Computed values

Sn2CuAu (11-20) surface (R-3, rhombohedral), film 7.3 angstroms in thickness by DFT-r2SCAN (remark: doubtful) → density of states within about 0.2 eV of the Fermi energy 0.570 states/eV per atom
ordered Ti2Ge0.5Si0.5 (101) surface (P4/mcc, tetragonal), film 3.9 angstroms in thickness by N12 → density of states within about 0.2 eV of the Fermi energy 1.524 states/eV per atom
Al2Mg2Se3Te2 (P-3m1, trigonal), neutral Xe interstitial, 63-atom simulation cell by HSE06+D3(BJ) → calculated widest band gap in the vicinity of the Fermi level 2.638 eV, calculated gap between the highest occupied and lowest unoccupied levels 2.638 eV
delafossite LaCuO2 (R-3m), Rh substituting for Cu, 1 in 8 by DFT-r2SCAN → lattice constant a 3.857 Å, c lattice constant 16.94 Å, average distance from the impurity site to the 2 nearest atoms 1.892 Å, per-atom volume change ΔV/V0 0.631 %
GeSi5 (010) surface (P21/m, monoclinic), 3.9 Å slab, dangling bonds saturated with H by HSE03 → calculated energy band gap 2.68 eV
Sn4Ni3PdSr2 (P-4m2, tetragonal), neutral Sn vacancy (site 2 of 3), 30-atom simulation cell by DFT-r2SCAN → density of states within about 0.4 eV of the Fermi energy 0.654 states/eV per atom
Ag3CuZn4 (R-3m, rhombohedral) by DFT-PBEsol → density of states within about 0.4 eV of the Fermi energy 0.265 states/eV per atom, largest normal-mode wavenumber at the simulation cell's Brillouin-zone center 227.8 1/cm, ΔE_mix vs. Fd-3m ZnAg and Fd-3m ZnCu 21.27 meV/atom
Al5InN4As2 (R3, rhombohedral), neutral As vacancy (next to 3 Al and 1 In), pure-element reservoirs, 48-atom supercell by DFT-HSE06 (remark: doubtful: it includes the strain energy of another functional's geometry) → energy of formation 2.39 eV
RbTlI2 (R-3m), (10-10) surface, 4.3 Å film by r2SCAN+SOC (remark: doubtful: it includes the strain energy of another functional's geometry) → surface energy σ 0.18 J/m^2
zincblende ZnTe, substitutional Re impurity at the Zn site, sublattice concentration 1/16 by r2SCAN+rVV10 → substitution energy 4.83 eV
Mg3ZnIn2 (P4/mmm), (110) surface, 4.4 Å film by WC (remark: doubtful: it includes the strain energy of another functional's geometry) → surface energy σ 0.80 J/m^2
Ru2RhPt (P4mm), (110) surface, 3.8 Å film by PET-MAD-S 1.6 (machine-learned potential) → surface energy σ 2.63 J/m^2
Y2Pd6Sb3 (P31m), Ge substituting for Sb, 1 in 9 by DFT-PBEsol → substitution energy -0.42 eV
Ti2Zr2Hf3N7 (100) surface (C2/m, monoclinic), film 9.8 angstroms in thickness by rev-vdW-DF2 (remark: doubtful: it includes the strain energy of another functional's geometry) → surface energy σ 2.38 J/m^2
MgCd2Zn3S6 (P3m1) by DFT-r2SCAN → calculated widest band gap in the vicinity of the Fermi level 1.977 eV, calculated gap between the highest occupied and lowest unoccupied levels 1.977 eV
TiTa2NbCo8 (Pmm2), neutral Co-on-Ta antisite (next to 12 Co, 2 Nb and 2 Ta), 24-atom cell by DFT-r2SCAN → density of states within about 0.4 eV of the Fermi energy 1.143 states/eV per atom, electron spin polarization in an energy window around EF -15.83 %, net magnetic moment of the simulation cell (spin only) 24.13 μ_B, largest atomic spin magnetic moment 1.783 μ_B
Co8Ir (I4/mmm, tetragonal) by DFT-r2SCAN → net magnetic moment μ 1.79 μ_B/atom
AgK2Rb3Sb2 (R-3m, rhombohedral) by DFT-r2SCAN → lattice constant a 6.104 Å, c lattice constant 29.30 Å, D_calc 3.615 g/cm^3, average nearest-neighbor distance ⟨dNN⟩ 3.296 Å, closest atom–atom distance 2.680 Å
Al4Co8ScZr3 (Pm-3m, cubic) by DFT-HSE06 → density of states within about 0.4 eV of the Fermi energy 0.466 states/eV per atom, electron spin polarization in an energy window around EF -26.22 %, largest atomic spin magnetic moment 1.649 μ_B
Al3NiY (Pnma, orthorhombic) by DFT (LDA) (remark: doubtful: it includes the strain energy of another functional's geometry) → E_f -0.63 eV atom⁻¹; vs experiment: formation enthalpy -299 kJ/mol (high-temperature direct synthesis calorimetry)
δ-Al3FeSi2 (Pbcn, orthorhombic), substitutional Ga impurity at the Al site (10-fold site), sublattice concentration 1/12 by DFT-r2SCAN → substitution energy 0.29 eV
YLuCu4O8 (I-4) by MACE-MPA-0 (machine-learned potential) → isotropic aggregate VS 2.853 km/s, Debye temperature ΘD from the average sound velocity 429.1 K
D024 TiPt3 (P63/mmc), (0001) surface, 15.7 Å film by optB88-vdW → density of states within about 0.2 eV of the Fermi energy 0.506 states/eV per atom
Zn4SSe2Te (Amm2, orthorhombic) by DFT-PBEsol → hole effective mass mh* harmonically averaged over directions 0.214 m0
NiCu2Co2 (C2/m, monoclinic) by DFT-PBEsol → E_f 0.10 eV atom⁻¹
ZrTe (P-6m2), Ca substituting for Zr, 12.5% Ca by DFT-HSE06 → density of states within about 0.4 eV of the Fermi energy 0.374 states/eV per atom
TaZrC2 (C2/m, monoclinic) by DFT-PBEsol → lattice constant a 10.66 Å, cell length b 3.213 Å, c lattice constant 5.571 Å, D_calc 10.48 g/cm^3, average nearest-neighbor distance ⟨dNN⟩ 2.251 Å, conventional unit cell angle β 100.2 degrees
Ca2Au2AsSb (P3m1), neutral Au-on-As antisite, 24-atom cell, from the pure elements by DFT-r2SCAN → energy of formation 0.69 eV
GeSbTe3 (R-3, rhombohedral), sheet, 1 layer thick by HSE06+D3 → E_vac − E_CBM 4.01 eV
FeVP (Pnma, orthorhombic) by rSCAN → density of states within about 0.4 eV of the Fermi energy 0.652 states/eV per atom
PdAu8 (I4/mmm), (110) surface, 12.2 Å film by DFT-r2SCAN → surface energy σ 1.05 J/m^2
zircon-type VTmO4 by mTASK → net magnetic moment μ 0.33 μ_B/atom